Computed values

Measurements on TiO2 (P42/mnm) find a volume of 10.41 Å³/atom (diffraction). Within r2SCAN+D3(BJ), titanium oxide (TiO2) (space group Fd-3m, #227) is found to have a volume of 24.1 Å³ per atom.

the La-Ni-Ga compound LaNi2Ga (space group R-3m, #166) (constrained to the LaNi2Si lattice) was studied in DFT-r2SCAN, where its mean nearest-neighbor separation equals 2.530 angstrom and its mean distance between the gallium site and the 6 closest atoms equals 2.358 angstrom.

scandium silicide (Sc2Si) (space group P4/nmm, #129) was studied in DFT (LDA), where its volume equals 19.0 Å³ per atom.

the Sc-Rh-Pt compound ScRhPt2 (space group P4/mmm, #123) was studied in DFT (LDA), where its frequency of the lowest Γ-point optical mode (negative values denote imaginary frequencies) equals 124.6 cm⁻¹.

Within DFT-PBEsol, Fe1 Ge1 N2 (space group P63/mmc, #194) is found to have an elastic stiffness constant C13 of 128.1 GPa, an elastic stiffness constant C33 of 570.5 GPa, an elastic stiffness constant C44 of 115.9 GPa, a largest local magnetic moment (spin contribution) of 1.473 μ_B, a ν (Hill average) of 0.265 and a polycrystalline longitudinal sound velocity of 7.442 km/s.

Within DFT-PBEsol, Ge1 Se4 Sn1 (space group C2, #5) (uniaxial strain ∥ [100]: -2%) is found to have a frequency of the lowest Γ-point optical mode (negative values denote imaginary frequencies) of 38.83 cm⁻¹.

Within G0W0+BSE, CuNCO (space group Cmcm) is found to have a refractive index n at 589 nm with electron-hole interaction of 2.455.

Within PET-OMAD-S (machine-learned potential), the Zr-W-Al-Ga compound Zr4W4Al3Ga (space group Amm2, #38) is found to have a ΔHf of -0.22 eV atom⁻¹.

Within DFT-PBEsol, Al2 In2 N3 Sb1 (space group Pm, #6) ((100) plane strained biaxially by -1.5%) is found to have a frequency of the lowest Γ-point optical mode (negative values denote imaginary frequencies) of 67.02 cm⁻¹.

Ba2 Br3 H3 O3 Sr1 (space group R3, #146) (uniaxially strained by +2% along [11-20], zero transverse strain) was studied in DFT-HSE06, where its computed direct gap Eg,dir equals 5.436 eV.

calcium cobalt boride (CaCo3B2) (space group P6/mmm, #191) was studied in DFT-PBEsol, where its volume equals 10.4 Å³ per atom.

the Ir-Cu compound IrCu2 (space group P-62m, #189) was studied in MACE-MPA-0 (machine-learned potential), where its frequency of the lowest Γ-point optical mode (negative values denote imaginary frequencies) equals -30.30 cm⁻¹.

Within DFT-PBEsol, Ca1 Cl2 Cs2 I2 (space group I4/mmm, #139) (uniaxial strain ∥ [100]: -1.5%) (remark: without LO-TO splitting) is found to have an ω_max(Γ) of 273 cm⁻¹.

As1 Ca2 Cu2 P1 (space group P-6m2, #187) (uniaxially strained by +1.6% along [1-100], zero transverse strain) was studied in MACE-MPA-0 (machine-learned potential), where its strain-induced change in total energy equals 2.295 meV/atom and its stress along the uniaxial loading direction (positive for tension) equals 2.316 GPa.

the Sc-Hf-Ru-Cu compound ScHfRuCu (space group F-43m, #216) was studied in MACE-MPA-0 (machine-learned potential), where its volume equals 17.0 Å³ per atom.

the Cu-In-Bi compound CuInBi (space group P63mc, #186) (constrained to the AuInBi lattice) was studied in DFT-HSE06, where its frequency of the lowest Γ-point optical mode (negative values denote imaginary frequencies) equals 13.72 cm⁻¹.

L21 TiCo2Ge ((110) plane strained biaxially by +2%) was studied in DFT (LDA), where its computed bandgap equals 0.00 eV.

Within MS-B86bl, magnesium nickel phosphide (MgNiP) (space group P63/mmc, #194) is found to have a ΔHf of -0.50 eV atom⁻¹.

Within DFT-r2SCAN, lanthanum platinum palladium phosphide (La2PtPdP2) (space group P-6m2, #187) ((0001) plane strained biaxially by +1%) is found to have an a-axis length of 4.291 angstrom, a cell length c of 8.057 angstrom, a ρ of 8.289 g/cm^3, a mean nearest-neighbor separation of 2.715 angstrom, a shortest Pt–X distance (X in the first shell) of 2.477 angstrom and a largest Pt–ligand distance in the first coordination shell of 2.477 angstrom.

Within DFT-r2SCAN, yttrium zirconium antimonide (YZrSb) (space group P4/nmm, #129) is found to have a ΔHf of -0.97 eV atom⁻¹.

Bi2 O8 Sb1 V1 (space group I-4, #82) (pressurized to 10 GPa) was studied in DFT-r2SCAN, where its a-axis length equals 5.154 angstrom, its cell length c equals 11.19 angstrom, its ρ equals 8.031 g/cm^3, its mean nearest-neighbor separation equals 1.888 angstrom, its shortest Bi–X distance (X in the first shell) equals 2.325 angstrom and its largest Bi–ligand distance in the first coordination shell equals 2.477 angstrom.

Within DFT-PBEsol, Al1 As1 H1 Na1 (space group P63mc, #186) (pressurized to 12 GPa) is found to have a computed bandgap of 1.47 eV.

Cu6 S3 Se1 Tl2 (space group Cm, #8) was studied in DFT (LDA), where its ΔHf equals -0.26 eV atom⁻¹.

AuZnGe (space group F-43m) was studied in DFT-r2SCAN, where its electronic density of states near the Fermi level (within about 0.2 eV) equals 0.278 states/eV per atom, its mean magnitude of the group velocity on the Fermi surface equals 11.00 10⁵ m/s, its orientationally averaged unscreened plasma frequency equals 7.056 eV and its bulk resistivity × MFP, directional mean equals 11.61 10⁻¹⁶ Ω m².